Compound & Symmetry & Case & experimental value & Theory & Remark & Result \\
\hline
Ni4Mn3SnO12 & Im-3 & - & - & PBE+U & - & largest spin moment on one atom 3.920 μB \\
Cu3GaN & Pm-3m & at 2.5 GPa & - & PET-OMAD-S (machine-learned potential) & - & volume 11.8 Å³ per atom \\
WZrHfC & P-6m2, hexagonal & - & - & LAK & doubtful: it includes the strain energy of another functional's geometry & formation energy -0.20 eV per atom \\
ZnCdSSe & Cm, monoclinic & -3% equibiaxial strain in (010) & - & PET-MAD-S 1.6+D3(BJ) (machine-learned potential) & - & volume 22.9 Å³ per atom \\
PbO & Pmn21 & - & PbO (tetragonal alpha-PbO, P4/nmm): band gap = 1.9 eV (optical measurement) & PBE0 & - & computed band gap 3.26 eV \\
Re$_{15}$Eu$_2$Ge$_2$ & R-3m, rhombohedral & - & - & PBE+U & - & formation energy 0.28 eV per atom \\
Mo$_3$WS$_8$ & Imm2, orthorhombic & uniaxial strain ∥ [100]: -0.75% & - & PBE+D3(BJ) & - & hole mass (harmonic mean over directions) 0.712 m_e; energy relative to the unstrained cell 0.770 meV/atom; uniaxial stress, positive in tension -1.732 GPa \\
quaternary Heusler VMnCoAl & F-43m & - & - & rSCAN & doubtful: the gap is so narrow that the bands may be inverted & mean electron effective mass 0.43 electron masses \\
AlScGa$_2$O$_6$ & R3, rhombohedral & - & - & DFT (PBEsol) & - & formation energy -2.64 eV per atom \\
beta-silicon nitride & P6$_3$/m, hexagonal & +2% equibiaxial strain in (11-20) & Si3N4 (amorphous): electron mass = 0.5 m_e (film, approximate value) & DFT-LDA & - & mean electron effective mass 0.49 electron masses \\
FeMg$_7$Ge$_4$O$_{16}$ & P-1, triclinic & - & - & r2SCAN meta-GGA & - & largest spin moment on one atom 3.640 μB \\
WTaSe$_4$ & P-6m2, hexagonal & - & - & DFT (PBE) & - & density of states within about 0.2 eV of the Fermi level 0.432 states/eV per atom \\
ZnHg$_4$Se$_5$ & R3m, rhombohedral & uniaxial strain ∥ [0001]: +1% & - & DFT (PBE) & - & energy relative to the unstrained cell 0.671 meV/atom; uniaxial stress, positive in tension 0.614 GPa \\
Heusler AlCo$_2$V & - & - & - & SevenNet-l3i5 (machine-learned potential) & - & volume 11.9 Å³ per atom \\
AlGaP$_2$ & R3m, rhombohedral & - & - & GFN1-xTB (tight binding) & - & volume 21.9 Å³ per atom \\
La2C2IBr & - & sheet & - & DFT (PBE) & - & formation energy -1.12 eV per atom \\